Computed values

1. NaLiSe in R3̄m: r2SCAN meta-GGA formation energy per atom -1.23 eV/atom
2. TiF in R3̄m: HSE06+D3(BJ) average DOS within approximately ±0.2 eV of the Fermi level 0.202 states/eV per atom, mean magnitude of the group velocity on the Fermi surface 1.364 10⁵ m/s
3. TiPd₅Sb in P4/mmm: DFT (PBEsol) formation energy per atom -0.54 eV/atom
4. Mg6LaZr in P4/mmm: PET-OMat-S (machine-learned potential) bulk modulus K 41 GPa
5. YRuGe₃ in I4mm: DFT (PBEsol) V/N 18.6 Å3/atom
6. L12 TaIr₃, at 2 GPa: r2SCAN meta-GGA V/N 14.7 Å3/atom [lab value: TaIr3 (Pm-3m) at ambient pressure: volume = 14.70 Å³/atom (diffraction)]
7. BaMgCu in P4/nmm, on the lattice of BaMgAu: DFT (PBEsol) frequency of the lowest Γ-point optical mode (negative values denote imaginary frequencies) 51.05 cm^-1
8. CoIn2 in I4/mcm: HSE06 hybrid DFT (remark: doubtful) frequency of the lowest Γ-point optical mode (negative values denote imaginary frequencies) 17.86 cm^-1
9. Rb₂K₃AgO₂Te in Pmm2, +2% biaxial strain in the (100) plane: r2SCAN meta-GGA static dielectric constant κ 7.6
10. HfV2 in I4/mmm: r2SCAN meta-GGA V/N 16.3 Å3/atom [lab value: HfV2 (Fd-3m): volume = 16.87 Å³/atom (diffraction)]
11. SbSeO in I4/mmm: DFT (PBEsol) (remark: doubtful: two programs disagree under PBEsol) frequency of the lowest Γ-point optical mode (negative values denote imaginary frequencies) -47.30 cm^-1
12. NaAl2S3I in Cm, -1.5% biaxial strain in the (001) plane: MACE-MPA-0 (machine-learned potential) strain-induced change in total energy 2.460 meV per atom, mean biaxial stress (tension positive) -1.004 GPa
13. VWCN in P3m1, +0.8% uniaxial strain along [11-20]: DFT (PBEsol) V/N 9.5 Å3/atom
14. HfZr₂Ru₃ in P4/mmm: DFT (PBEsol) V/N 16.8 Å3/atom
15. CsRbLi4BiSb in Pmm2: SevenNet-l3i5+D3(BJ) (machine-learned potential) (remark: doubtful: it relaxed to a cell whose proportions differ from the given one's by over 8%) bulk modulus K 18 GPa
16. NaSr₂LaS₄ in P2/m: DFT (PBEsol) frequency of the lowest Γ-point optical mode (negative values denote imaginary frequencies) 75.34 cm^-1, mean electronic dielectric constant ε∞ 5.223, isotropically averaged refractive index n(λ → ∞) 2.285
17. Cs2Na2ZrS3Se in P1: HSE06 hybrid DFT computed band gap Eg 3.95 eV
18. HgHfF6 in R-3: SCAN+rVV10 (remark: doubtful: it relaxed to a cell whose proportions differ from the given one's by over 8%) electron effective mass m* 0.71 m₀
19. Al₃As₂Sb in Imm2: r2SCAN meta-GGA frequency of the lowest Γ-point optical mode (negative values denote imaginary frequencies) 81.57 cm^-1
20. N in P63/mmc, +4.5% uniaxial strain along [11-20], other dimensions held: DD-PBE0 computed minimum direct energy gap 14.75 eV [lab value: N2 (Pa-3): optical gap = 8.5 eV (film, 6 K, VUV absorption)]
21. SrAu2AlSn in Imm2: PET-OMat-S (machine-learned potential) G_VRH 19.90 GPa, Young's modulus (Voigt–Reuss–Hill average) 53.63 GPa, Poisson's ratio (Hill) 0.348, longitudinal acoustic velocity (polycrystalline average) 3.123 km s⁻¹, transverse elastic wave velocity in the polycrystal 1.509 km s⁻¹, Debye characteristic temperature from elastic data 175.4 K
22. rutile VO₂: PBEsol+SOC average DOS within approximately ±0.2 eV of the Fermi level 0.503 states/eV per atom, largest local magnetic moment (spin contribution) 1.012 μ_B, maximum on-site orbital magnetic moment (absolute value) 0.021 μ_B
23. Mg2HgZnSe4 in I-42m: GLLB-SC computed minimum direct energy gap 2.281 eV
24. La2CuAuZn4Sn2 in Amm2: DFT (PBEsol) V/N 20.7 Å3/atom
25. YSc₂AlN₄ in R3m: MACE-MPA-0+D3(BJ) (machine-learned potential) V/N 11.2 Å3/atom
26. Al4Sb3As in Pm-3m: PET-OMat-S (machine-learned potential) formation energy per atom 0.05 eV/atom
27. ZrVAs2 in P63mc, on the lattice of ZrTiAs2: HSE06 hybrid DFT net magnetic moment μ 0.63 μ_B/atom
28. Na2TiTeO6 in R3, -1.6% biaxial strain in the (0001) plane: MACE-MPA-0 (machine-learned potential) strain-induced change in total energy 5.534 meV per atom, mean biaxial stress (tension positive) -4.361 GPa
29. rhombohedral BaTiO₃: DFT (PBEsol) V/N 12.7 Å3/atom [lab value: volume = 12.83 Å³/atom (diffraction)]
30. Sn2GeSi in P-4m2, -1% biaxial strain in the (001) plane: r2SCAN meta-GGA V/N 27.6 Å3/atom
31. Cd₂PbS₂Te in Imm2: HSE06 hybrid DFT frequency of the lowest Γ-point optical mode (negative values denote imaginary frequencies) 30.41 cm^-1
32. Ba₂GaTaO₆ in Fm3̄m: DFT (PBEsol) bulk modulus K 169 GPa